{"compound": "K3BiTe3", "space_group": "P213", "system": "(110) surface", "method": "r2SCAN+rVV10", "semilocal electron affinity [eV]": 3.33, "semilocal ionisation energy [eV]": 5.08}
{"compound": "NaBi5Nb4O18", "space_group": "Cm", "system": "(010) surface", "method": "r2SCAN+rVV10", "remark": "from the mean of two faces 2.1 eV apart", "semilocal electron affinity [eV]": 2.97, "semilocal ionisation energy [eV]": 6.08}
{"compound": "gamma-N4Sn3(1 0 0) slab", "method": "r2SCAN+rVV10", "remark": "about 0.6 eV more on a face of like energy", "semilocal electron affinity [eV]": 4.92, "semilocal ionisation energy [eV]": 5.89, "measured": "N4Sn3 (Fd-3m): ionisation energy 5.9 eV (film)"}
{"compound": "HgGa4Sb4Te", "space_group": "R3m", "system": "(11-20) surface", "method": "r2SCAN+rVV10", "semilocal electron affinity [eV]": 4.47, "semilocal ionisation energy [eV]": 4.67}
{"compound": "dolomite-type C2CdMgO6(10-14) slab", "space_group": "R-3", "method": "r2SCAN+rVV10", "semilocal electron affinity [eV]": 2.75, "semilocal ionisation energy [eV]": 7.22}
{"compound": "zinc blende AlAs(1 1 0) slab", "method": "r2SCAN", "semilocal electron affinity [eV]": 3.77, "semilocal ionisation energy [eV]": 5.59, "measured": "AlAs (F-43m): ionisation energy 6 eV; AlAs (zincblende, F-43m): electron affinity 3.5 eV (298 K)"}
{"compound": "aragonite-type CO3Sr(1 0 1) slab", "method": "r2SCAN+rVV10", "remark": "about 0.5 eV more on a face of like energy", "semilocal electron affinity [eV]": 0.79, "semilocal ionisation energy [eV]": 5.87}
{"compound": "LiO2Ta(0001) slab", "space_group": "P6_3/mmc", "method": "r2SCAN", "semilocal electron affinity [eV]": -1.00, "semilocal ionisation energy [eV]": 1.15}
{"compound": "OSn(0 0 1) slab", "space_group": "Cmce", "method": "r2SCAN+rVV10", "semilocal electron affinity [eV]": 3.54, "semilocal ionisation energy [eV]": 5.18, "measured": "OSn (P4/nmm): electron affinity 3.8 eV (printed film about 4 nm thick, UPS), ionisation energy 4.65 eV (film, p-type, measured in air, photoelectron spectroscopy in air)"}
{"compound": "AgAs2In3Te2(0 0 1) slab", "space_group": "P-4m2", "method": "r2SCAN+rVV10", "semilocal electron affinity [eV]": 4.68, "semilocal ionisation energy [eV]": 4.85}
{"compound": "GeTe3Zr(0 0 1) slab", "space_group": "Pnma", "method": "r2SCAN+rVV10", "semilocal electron affinity [eV]": 4.58, "semilocal ionisation energy [eV]": 4.75}
{"compound": "BiCl5Hg4Se2(0 1 1) slab", "space_group": "P2_1/c", "method": "r2SCAN+rVV10", "semilocal electron affinity [eV]": 4.18, "semilocal ionisation energy [eV]": 6.74}
{"compound": "BaSiO3", "space_group": "P212121", "system": "(001) surface", "method": "r2SCAN", "semilocal electron affinity [eV]": 0.16, "semilocal ionisation energy [eV]": 5.52}
{"compound": "Gd2NiO4", "space_group": "I4/mmm", "system": "(110) surface", "method": "r2SCAN+U+rVV10", "remark": "about 1.0 eV less on a face of like energy; the crystal distorts in a learned potential", "semilocal electron affinity [eV]": 3.32, "semilocal ionisation energy [eV]": 4.99}
{"compound": "InS6Sc3(11-20) slab", "space_group": "R3", "method": "r2SCAN+rVV10", "remark": "a learned potential puts a cut that couldn't be used 0.38 J/m² lower", "semilocal electron affinity [eV]": 5.02, "semilocal ionisation energy [eV]": 6.78}
{"compound": "Cd2Te3Zn(0 1 0) slab", "space_group": "Cc", "method": "r2SCAN+rVV10", "semilocal electron affinity [eV]": 4.26, "semilocal ionisation energy [eV]": 5.52}